{"compound": "chalcopyrite ZnSiAs2", "method": "M06-SX", "calculated VBM–CBM gap [eV]": 1.8, "observed": "band gap = 1.7 eV (chalcopyrite, 298 K)"}
{"compound": "trigonal CaSn2Te3", "space_group": "P-3m1", "method": "hybrid DFT (HSE06)", "calculated VBM–CBM gap [eV]": 1.0}
{"compound": "trigonal W2MnSe4Te2", "space_group": "P3m1", "method": "HSE12", "remark": "not the ground state", "calculated VBM–CBM gap [eV]": 0.0}
{"compound": "TiTaMoAl", "space_group": "F-43m", "method": "DFT-PBEsol", "calculated VBM–CBM gap [eV]": 0.0}
{"compound": "wurtzite InP", "system": "+1.5% [1-100] uniaxial strain, lateral dimensions fixed", "method": "B3PW91", "calculated VBM–CBM gap [eV]": 1.5, "observed": "InP (P63mc): band gap = 1.42 eV (nanostructure, 300 K, photoluminescence)"}
{"compound": "monoclinic Sr2ZnPbS4", "space_group": "P2/m", "method": "rev-vdW-DF2", "calculated VBM–CBM gap [eV]": 1.4}
{"compound": "cubic perovskite CsMgCl3", "space_group": "Pm-3m", "system": "at p = 2 GPa", "method": "hybrid DFT (HSE06)", "calculated VBM–CBM gap [eV]": 5.8, "observed": "CsMgCl3 (P63/mmc) at ambient pressure: band gap = 8.5 eV"}
{"compound": "tetragonal Zr2RuHg", "space_group": "P4/mmm", "method": "SCAN+rVV10", "calculated VBM–CBM gap [eV]": 0.0}
{"compound": "cubic Ca2AgGa", "space_group": "Fm-3m", "method": "rev-vdW-DF2", "calculated VBM–CBM gap [eV]": 0.0}
{"compound": "Sr2AsBr", "space_group": "C2/m", "method": "hybrid DFT (HSE06)", "calculated VBM–CBM gap [eV]": 2.1}
{"compound": "tetragonal Hf4TaW3Si4", "space_group": "I-42m", "system": "-2.25% (001) biaxial strain", "method": "HISS", "calculated VBM–CBM gap [eV]": 0.0}
{"compound": "stannite Ag2ZnSnTe4", "method": "optB88-vdW", "calculated VBM–CBM gap [eV]": 0.0}
{"compound": "rhombohedral Cs2AuBr", "space_group": "R3m", "method": "rSCAN", "calculated VBM–CBM gap [eV]": 3.1}
{"compound": "1T-HfS2", "space_group": "P-3m1", "system": "-0.75% (0001) biaxial strain", "method": "r²SCAN+rVV10", "calculated VBM–CBM gap [eV]": 1.3, "observed": "HfS2 (P-3m1): band gap = 1.96 eV (n-type)"}
{"compound": "monoclinic Li3H3I2ClBr3", "space_group": "Cm", "system": "+0.5% (001) biaxial strain", "method": "DD-r²SCANH+SOC", "calculated VBM–CBM gap [eV]": 6.6}
{"compound": "monoclinic Ba4Sb3AsO14", "space_group": "C2/m", "method": "r²SCAN+D3(BJ)", "calculated VBM–CBM gap [eV]": 1.7}
{"compound": "gamma''-NbNi3", "space_group": "I4/mmm", "system": "-0.5% uniaxial strain along [110]", "method": "DFT (r2SCAN)", "calculated VBM–CBM gap [eV]": 0.0}
{"compound": "hexagonal GaAl2N3", "space_group": "P63mc", "system": "at p = 4 GPa", "method": "DFT (LDA)", "calculated VBM–CBM gap [eV]": 3.4, "observed": "GaAl2N3 (alloy, P63mc): band gap = 4.87 eV (film, optical transmittance and reflectance)"}
{"compound": "tetragonal Ga2Te5", "space_group": "I4/m", "system": "+2.4% strain applied along the [001] axis", "method": "DFT (r2SCAN)", "calculated VBM–CBM gap [eV]": 1.3, "observed": "Ga2Te5 (I4/m): smallest direct gap = 1.36 eV (film, optical absorption corrected for scattering)"}
{"compound": "NbWVC3", "space_group": "Amm2", "method": "HISS", "calculated VBM–CBM gap [eV]": 0.0}
{"compound": "BaSrCa2O2Te2", "space_group": "P3m1", "system": "+2.4% biaxial strain in the (0001) plane", "method": "hybrid DFT (HSE06)", "calculated VBM–CBM gap [eV]": 3.0}
{"compound": "PbCd2ZnSe4", "space_group": "Pm", "system": "-2.4% biaxial strain in the (001) plane", "method": "GLLB-SC", "calculated VBM–CBM gap [eV]": 1.6}
{"compound": "monoclinic Cu2ZnGeSe3Te", "space_group": "Cm", "method": "DFT-PBEsol", "calculated VBM–CBM gap [eV]": 0.0}
{"compound": "tetragonal InGa2Zn", "space_group": "P4/mmm", "system": "lattice parameters set to InGa2Sn values", "method": "hybrid DFT (HSE06)", "calculated VBM–CBM gap [eV]": 0.0}